1T-platinum ditelluride, (10-10) in-plane biaxial strain of -1%
functional: GGA-PBE
volume: 25.6 A^3/atom
measured: unstrained PtTe2 (P-3m1): volume = 24.43 Å³/atom (diffraction)

cubic CoZrF6 (Fm-3m)
functional: GGA-PBE
volume: 16.8 A^3/atom
measured: volume = 15.93 Å³/atom (diffraction)

ordered AlP<sub>0.5</sub>As<sub>0.5</sub> (R3m), (0001) in-plane biaxial strain of -3%
functional: SevenNet-l3i5 (machine-learned potential)
volume: 21.1 A^3/atom

wurtzite cadmium selenide, under biaxial strain of +1.6% in the (0001) plane, other dimensions fixed
functional: HSE06@PBE
calculated lowest direct band-gap energy E<sub>dir</sub>: 1.376 eV
measured: unstrained CdSe (α, P63mc): band gap = 1.74 eV (298 K)